Computed values

With SevenNet-l3i5+D3(BJ) (machine-learned potential), we obtain for H2InCl5 (No. 1) a V/N of 24.7 Å³ per atom.
Measurements on MnNi3 (Pm-3m) find a volume of 11.60 Å³/atom (diffraction). Calculations on MnNi3 (I4/mmm) with MEAM (force field) yield a V/N of 11.3 Å³ per atom.
Calculations on C17H15PO4 (No. 1) with r2SCAN+D3(BJ)-ATM (remark: doubtful: the cell isn't fully relaxed) yield a V/N of 9.4 Å³ per atom.
Calculations on Ca2CdPSb (Cmc21) with HSE yield a calculated lowest direct bandgap of 1.401 eV.